| compound | space group | case | measured | functional | remark | result |
|---|---|---|---|---|---|---|
| Mn1 S2 Zn1 | P3m1 | ferromagnetic (0001) sheets with alternating magnetization | - | DFT-PBEsol | - | total magnetic moment per atom 0.00 Bohr magnetons per atom |
| Ga7 In1 Se6 Te2 | P3m1 | - | - | BEEF-vdW | doubtful: the gap is so narrow that the bands may be crossed or inverted | calculated band-gap energy 0.03 eV |
| K8 Li3 Na1 P4 | Imm2 | - | - | MS0 | doubtful: it includes the strain energy of another functional's geometry | formation energy from the elements -0.38 eV per atom |
| As4 W1 | C2/c | - | - | DFT-PBEsol | - | Debye temperature from elastic constants 332.8 K |
| Pt2 S6 V1 | P3̄m1 | external pressure of 4 GPa | - | OFR2 | - | calculated band-gap energy 0.00 eV |
| Li2CdSiS2Se2 | Cc | - | - | DFT-r2SCAN | - | volume 22.1 Å3/atom |
| S1 Se3 Ta1 W1 | P3̄m1 | external pressure of 8 GPa | - | r2SCAN+D3(BJ) | - | compression modulus 103 GPa |
| Mo1 Nb5 Pt4 | P4/mmm | - | - | SevenNet-l3i5 (machine-learned potential) | - | volume 17.1 Å3/atom |
| ordered Rb₀.₄Na₀.₆Br | C2/m | uniaxial strain ∥ [001]: -0.5% | - | DFT-r2SCAN | - | volume 32.5 Å3/atom |
| ordered SrSi₀.₂₅Ge₀.₇₅ | Cm | - | - | DFT-HSE06 | - | calculated band-gap energy 0.00 eV |
| Cu3PS4 | P-43m | - | - | DFT-PBEsol | doubtful: the average over energy may be far from the value at the Fermi level itself, and can even change the other way | DOS near E_F (about ±0.2 eV) 0.161 states/eV per atom |
| ScNb3Co8 | R3m | - | - | DFT-r2SCAN | - | calculated band-gap energy 0.00 eV |
| C₄H₂₀Al₄Cl₂P₂O₆ | P1̄ | - | - | HSE06+D3 | - | effective mass of electrons 1.49 mₑ |
| Ge1 Hf1 Mg2 O6 | R3 | uniaxial strain ∥ [0001]: +2.4% | - | DFT-r2SCAN | - | hole effective mass (harmonic mean over directions) 1.561 mₑ; total energy per atom referenced to zero strain 3.972 meV/atom; uniaxial normal stress (compression negative) 5.379 GPa |
| Ag1 Au3 Bi4 O8 | Imm2 | - | - | DFT (LDA) | doubtful: it includes the strain energy of another functional's geometry | formation energy from the elements -0.87 eV per atom |
| Mg5Zn | Amm2 | - | - | HISS | - | volume 21.3 Å3/atom |
| C₅H₁₁NO₅ | Cc | external pressure of 6 GPa | - | HSE06+D3 | - | lattice constant a 8.938 Å; unit-cell edge length b 9.864 Å; lattice parameter c 7.567 Å; density ρ 1.830 g/cm^3; avg. NN distance r_NN 1.096 Å; shortest H–X distance (X in the first shell) 0.982 Å |
| Ni3 Pt1 | P6₃/mmc | cell parameters taken from Ni₃Fe | unstrained Ni0.75Pt0.25 (alloy): saturation moment per atom 0.44 μB | DFT-HSE06 | - | total magnetic moment per atom 0.74 Bohr magnetons per atom |
| Ru4CoNi3 | Imm2 | - | - | DFT-r2SCAN | - | lowest zone-center optical phonon frequency (negative if imaginary) 111.3 1/cm |
| Se2 Te4 V3 | P6̄m2 | - | - | vdW-DF2 | doubtful: it includes the strain energy of another functional's geometry | formation energy from the elements -0.26 eV per atom |
| carbon bisulfide | P4₂/mnm | external pressure of 4 GPa | CS2 (Cmce) at ambient pressure: highest zone-centre phonon 1530 cm⁻¹ (ATR infrared) | DFT (LDA) | without LO-TO splitting | highest optical phonon frequency at Γ 1531 1/cm |
| As6 Cd1 Sb2 Si4 Zn3 | P1 | - | - | DFT-HSE06 | - | calculated band-gap energy 1.35 eV |
| cobalt(III) oxyfluoride | P4₁2₁2 | cell parameters taken from TiOF | - | HSEsol | - | calculated band-gap energy 1.72 eV |
| NbTa2Fe3 | P4/mmm | - | - | TPSS | - | total magnetic moment per atom 0.47 Bohr magnetons per atom |